In experiments on unstrained Ba3V2O8 (R-3m), the band gap is 3.8 eV (powder, diffuse reflectance). Within DFT (r2SCAN), barium orthovanadate [R-3m, rhombohedral] (ε_[1-100] = +0.75%, uniaxial) is found to have a calculated E_g of 4.2 eV.
ordered Ge0.5Si3.5C [R3m, rhombohedral] ((0001) biaxial strain, ε = -1%) was studied in hybrid DFT (HSE06), where its volume equals 16 A^3/atom.
CuAg2Pt [Cmmm, orthorhombic] was studied in DFT-PBEsol, where its calculated E_g equals 0.0 eV.
RaBaSe2 [P4/mmm, tetragonal] (superlattice, 1/1 stacking) was studied in DFT (r2SCAN), where its volume equals 38 A^3/atom.
NbTa2Si6 [C222, orthorhombic] was studied in DFT (r2SCAN), where its D(E) averaged from about 0.2 eV below to about 0.2 eV above E_F equals 0.313 states/eV per atom.
VNO2F6 [Cmmm] (at 2 GPa) was studied in DSH, where its calculated E_g^dir equals 7.992 eV.
As measured, LaAlO3 (perovskite, R-3c) has a band gap of 5.6 eV. lanthanum aluminium oxide [Imma, orthorhombic] was studied in DD-r2SCANH, where its calculated E_g equals 6.1 eV.
Within DFT-PBEsol, Y2ScZn [P4mm] is found to have a D(E) averaged from about 0.2 eV below to about 0.2 eV above E_F of 1.232 states/eV per atom, a mean Fermi velocity ⟨v_F⟩ of 2.130 10⁵ m/s, a VRH shear modulus G of 29.98 GPa, a Hill-averaged Young's modulus of 75.61 GPa, an elastic modulus C11 of 89.53 GPa and an elastic modulus C12 of 30.62 GPa.